{"compound": "Au8InSn2", "space_group": "C2/m", "method": "PBEsol", "incompressibility [GPa]": 122}
{"compound": "Cd3 Mg1 Se1 Te3", "space_group": "P3m1", "method": "PET-OMat-S (machine-learned potential)", "incompressibility [GPa]": 36}
{"compound": "Au1 Ga1 S1 Se1", "space_group": "P3m1", "method": "r²SCAN+D3(BJ)", "incompressibility [GPa]": 19}
{"compound": "Mo1 S3 Se1 V1", "space_group": "P3m1", "method": "rVV10", "incompressibility [GPa]": 53}
{"compound": "lithium magnesium oxide Li3MgO", "space_group": "Pm-3m", "method": "HSEsol+SOC", "incompressibility [GPa]": 40}
{"compound": "bismuth gallium chloride BiGaCl6", "space_group": "R-3", "method": "PET-OMat-S+D3(BJ) (machine-learned potential)", "incompressibility [GPa]": 31}
{"compound": "Ca3 Po4 Sr1", "space_group": "Pm-3m", "method": "PBEsol", "incompressibility [GPa]": 35}
{"compound": "MoSi", "space_group": "P213", "method": "PBEsol", "incompressibility [GPa]": 229}
{"compound": "Nb2 S7 Ta2 Te1", "space_group": "Pm", "method": "r²SCAN+D3(BJ)", "incompressibility [GPa]": 47}
{"compound": "Ba1 Br2 Hg1 O2 Pb1", "space_group": "Cm", "method": "PBEsol", "incompressibility [GPa]": 35}
{"compound": "Cr3In intermetallic", "space_group": "Pm-3n", "method": "SevenNet-0 (machine-learned potential)", "remark": "doubtful: the cell is unstable against strain in DFT", "incompressibility [GPa]": 183}
{"compound": "Cd4HgZnSe6", "space_group": "P3m1", "method": "Stillinger-Weber (force field)", "incompressibility [GPa]": 55}
{"compound": "copper (Cu)", "experiment": "bulk modulus 137 GPa", "method": "LDA", "incompressibility [GPa]": 187}
{"compound": "FeCo3Ag", "space_group": "Cmcm", "method": "PBEsol", "incompressibility [GPa]": 190}
{"compound": "TaMnIrRh", "space_group": "I-4m2", "method": "PBEsol", "incompressibility [GPa]": 242}
{"compound": "tantalum cobalt silicide TaCoSi", "space_group": "F-43m", "method": "PBEsol", "incompressibility [GPa]": 220}
{"compound": "MoRu2Zn intermetallic", "space_group": "Fm-3m", "method": "MACE-MPA-0 (machine-learned potential)", "incompressibility [GPa]": 258}
{"compound": "Mg3 Se1 Te5 Zn3", "space_group": "P3m1", "method": "PET-MAD-S 1.6 (machine-learned potential)", "incompressibility [GPa]": 41}
{"compound": "inverse Heusler Fe2CoSi", "space_group": "F-43m", "method": "optPBE-vdW", "incompressibility [GPa]": 215}
{"compound": "IrPb2 intermetallic", "space_group": "Fm-3m", "method": "r2SCAN", "incompressibility [GPa]": 97}
{"compound": "HfZn3AlGa2", "space_group": "C2/c", "method": "PET-MAD-S 1.6 (machine-learned potential)", "incompressibility [GPa]": 86}
{"compound": "C2 Pb2 Ti1 Zr3", "space_group": "P3m1", "method": "PBEsol", "incompressibility [GPa]": 126}
{"compound": "CdPtSn intermetallic", "space_group": "F-43m", "system": "on the lattice of MgPtSn", "method": "HSE06", "incompressibility [GPa]": 131}
{"compound": "lutetium indium nitride Lu6In2N", "space_group": "Fm-3m", "method": "r2SCAN", "incompressibility [GPa]": 71}